ordered Ge0.25Si0.75 in R3m, (0001) biaxial strain, ε = +1.5% by GW (G0W0@PBE) -> theoretical bandgap 0.97 eV
WTe2, freestanding sheet, under an in-plane biaxial strain of -0.75% by PBE+SOC -> directionally averaged hole effective mass (harmonic mean) 0.310 m_e, strain-induced change in total energy 1.388 meV atom⁻¹, mean in-plane stress (σ_xx + σ_yy)/2 (negative in compression) -0.785 N/m
V2MnCoSb2 in R3m by GGA-PBE -> formation enthalpy -0.18 eV/atom
Cs2AgCrCl6 in P-3m1, uniaxial strain ε = +2% along [11-20] by r²SCAN -> total magnetic moment per atom 0.30 Bohr magnetons per atom
V2AlC MAX phase by r²SCAN -> DOS near E_F (about ±0.2 eV) 0.561 states/eV per atom
GaAl2N3 in C222 by HSE06@PBE -> theoretical direct band gap 4.611 eV; vs experiment: GaAl2N3 (alloy, P63mc): band gap = 4.87 eV (film, optical transmittance and reflectance)
ordered MgTe0.5S0.5 in P-4m2 by GGA-PBE -> calculated density 3.061 g cm⁻³, ⟨d_NN⟩ 2.582 angstrom, a-axis length 4.323 angstrom, c-axis lattice parameter 6.047 angstrom, ⟨d_NN⟩ (Mg site, 4-fold coordination) 2.644 angstrom
Ta3Nb3Si4 in Amm2, +1.6% biaxial strain in the (001) plane, other dimensions held by r²SCAN -> DOS near E_F (about ±0.2 eV) 0.587 states/eV per atom, strain-induced change in total energy 11.81 meV atom⁻¹, mean biaxial stress (tension positive) 7.283 GPa